First-principles data

At the PBEsol level, Mg4HgPbSe4Te2 (space group No. 8) (-3% biaxial strain in the (010) plane) shows a mean atomic volume of 29.6 A^3/atom.
At the SevenNet-0+D3(BJ) (machine-learned potential) level, C18H22N2O4 (space group No. 2) shows a mean atomic volume of 8.2 A^3/atom. Measurements on C18H22N2O4 (P-1) find a volume of 9.14 Å³/atom (293 K, diffraction).
According to PET-OMat-S (machine-learned potential), Cd5ZnS2Te4 (space group Cm) has a mean atomic volume of 31.5 A^3/atom.
At the PBEsol level, FePd4Ni4 (space group No. 12) (-1% biaxial strain in the (100) plane) shows a mean atomic volume of 12.4 A^3/atom.
At the rev-vdW-DF2 level, Sn2HfF8 (space group No. 12) shows a mean atomic volume of 17.0 A^3/atom.
According to PBEsol, MgAgZn2Te4 (space group No. 40) has a mean atomic volume of 29.7 A^3/atom.
According to rev-vdW-DF2, Sn2As2Se5 (space group P3m1) has a mean atomic volume of 25.0 A^3/atom.
At the MACE-MPA-0 (machine-learned potential) level, Ni2Cu (space group No. 10) shows a mean atomic volume of 11.2 A^3/atom.
At the r2SCAN level, Pb3NiO4 (space group R-3c) shows a mean atomic volume of 16.1 A^3/atom.
According to BEEF-vdW, V3Al (space group Pm-3n) (+1% biaxial strain in the (001) plane) has a mean atomic volume of 13.9 A^3/atom.
According to PBEsol, SrAg4 (space group I4/mmm) (-1.6% biaxial strain in the (100) plane) has a mean atomic volume of 22.2 A^3/atom.
At the HSE06 level, Rb3MnO4 (space group I-42m) shows a mean atomic volume of 21.1 A^3/atom.
At the PBEsol level, CdAl2B6 (space group P6/mmm) shows a mean atomic volume of 9.3 A^3/atom.
According to PET-OMAD-S (machine-learned potential), Zr3Si2GeN8 (space group No. 8) (at 10 GPa) has a mean atomic volume of 10.4 A^3/atom.
At the r2SCAN level, La3Rh4Ge4 (space group Immm) shows a mean atomic volume of 20.5 A^3/atom.
At the HSE06 level, YPt2Ge2 (space group No. 129) shows a mean atomic volume of 18.4 A^3/atom.
At the SevenNet-l3i5 (machine-learned potential) level, CoB2 (space group Pmmn) (remark: doubtful: it relaxed to a cell whose proportions differ from the given one's by over 8%) shows a mean atomic volume of 7.7 A^3/atom.
According to SevenNet-0 (machine-learned potential), InAlTe3 (space group No. 221) has a mean atomic volume of 34.2 A^3/atom.
At the PET-OMat-S (machine-learned potential) level, PdNiAu6 (space group I4/mmm) shows a mean atomic volume of 16.7 A^3/atom.
At the LDA level, nitrogen (space group No. 194) (at 1 GPa) shows a mean atomic volume of 15.8 A^3/atom.
At the LAK level, Mo3Ga2 (space group No. 127) shows a mean atomic volume of 15.8 A^3/atom.
According to r2SCAN, Ti5In (space group No. 65) has a mean atomic volume of 17.8 A^3/atom.
According to r2SCAN, Hf5TaVC3 (space group P3m1) (at 4.5 GPa) has a mean atomic volume of 15.6 A^3/atom.
At the r2SCAN level, LiMgPtBi (space group No. 216) shows a mean atomic volume of 18.4 A^3/atom.
At the r2SCAN level, La3YLu2O9 (space group No. 156) (+1% uniaxial strain along [0001]) shows a mean atomic volume of 14.8 A^3/atom.
At the r2SCAN level, Ge4SiC3 (space group No. 160) shows a mean atomic volume of 15.1 A^3/atom.
At the BEEF-vdW level, Mg4PdZn2 (space group No. 166) shows a mean atomic volume of 19.4 A^3/atom.
At the AM05 level, LuNi2 Laves phase (space group Fd-3m) shows a mean atomic volume of 14.1 A^3/atom. In experiments on it, the volume is 14.81 Å³/atom (diffraction).
According to PBEsol, Mn3Fe3PdNi (space group Cmcm) (at 4.5 GPa) has a mean atomic volume of 11.6 A^3/atom.
At the AM05 level, Mg4SSeTe2 (space group C2/m) shows a mean atomic volume of 22.7 A^3/atom.
According to r2SCAN, NiZrGeAs (space group No. 129) (at 8 GPa) has a mean atomic volume of 15.3 A^3/atom.
At the r2SCAN level, MoCo5 (space group No. 65) (-1.5% biaxial strain in the (100) plane) shows a mean atomic volume of 11.2 A^3/atom.